DFT results

formula; space group; case; method; remark; volume per atom [Å3/atom]; experiment
Al₂HfSi; Cmcm; -; hybrid DFT (HSE06); -; 16.5; -
Rb2AgAlCl6; Fm-3m; -; DFT-PBEsol; -; 24.9; -
Ta4WRu3; I4/mmm; -; DFT-PBEsol; -; 15.7; -
AlLuBr₄Cl₂; C2; -; r²SCAN+D3(BJ); -; 28.4; -
ScAu₄; I4/m; -; r²SCAN+SOC; -; 17.6; -
NiRh₂ZnC; P4/mmm; -; DFT-PBEsol; -; 11.8; -
ZnCs₂F₅; P4/mmm; +2% biaxial strain in the (001) plane; DFT (r2SCAN); -; 21.9; -
In2AlBAs4; Amm2; at 3 GPa; optB88-vdW; -; 22.7; -
Sr5Te3SSe; Cm; -; SevenNet-0 (machine-learned potential); -; 34.7; -
GeCu₂O₄; Fddd; +2% biaxial strain in the (110) plane; DFT (r2SCAN); -; 11.1; -
AlZnTi₂; P4/mmm; -; SevenNet-0 (machine-learned potential); -; 15.6; -
ZrSeHI; Cm; -; DFT (LDA); -; 19.6; -
CoAuIn3; P3m1; at 3 GPa; DFT (r2SCAN); -; 19.0; -
GaCoRuTi; F4̄3m; at 8 GPa; SevenNet-0 (machine-learned potential); -; 13.0; -
Ti3Pt4; I4/mmm; -; HISS; -; 15.7; -
Ag2BiSbSe4; P2/m; -; SCAN0; -; 24.1; -
Al₂Ni₃ZnTi₂; P4̄m2; -; DFT-PBEsol; -; 12.8; -
SnPd₃; I4/mmm; -; CHGNet 0.3.0 (machine-learned potential); doubtful: it relaxed to a cell whose proportions differ from the given one's by over 8%; 16.4; SnPd3 (Pm-3m): volume 15.61 Å³/atom (diffraction)
gamma-P₃N₅; -; -3% uniaxial strain along [100]; DFT (r2SCAN); -; 9.1; unstrained P3N5 (Imm2): volume 9.25 Å³/atom (diffraction)
ZnHf₂N; P6₃/mmc; -; hybrid DFT (HSE06); -; 15.7; -
Pb4SSeTe2; Pmm2; -; DFT (LDA); -; 29.5; -
AlInO₃; R3m; -3.6% biaxial strain in the (11-20) plane; LAK; -; 10.7; -
AuTa₃; Cmmm; -; LAK; -; 18.6; AuTa3 (Pm-3n): volume 17.78 Å³/atom (diffraction)
SnAu₂STe₂; P3m1; -; HISS; -; 23.6; -
Co₄NbTa₃Ge₄; P4̄3m; -; DFT-PBEsol; -; 15.0; -
ZnYAgCa; P4mm; -; PET-OMat-S (machine-learned potential); -; 24.4; -
TaMoCuPt; Pmmm; -; DFT-PBEsol; -; 14.7; -
CsInBr3; Fm-3m; -; AM05; -; 38.4; -
HgPb₃S₂Se₂; R3m; -; r²SCAN+SOC; -; 26.9; -
ordered In₀.₈Al₀.₂N; Imm2; -1.2% uniaxial strain along [010]; DFT (r2SCAN); -; 14.4; -
Y3Au2; Cmmm; -; r²SCAN+SOC; -; 26.6; Y3Au2 (P4/mbm): volume 25.38 Å³/atom (293 K, diffraction)
ordered Ga₀.₂Al₀.₈Sb; I4̄m2; -; DFT (r2SCAN); -; 29.4; -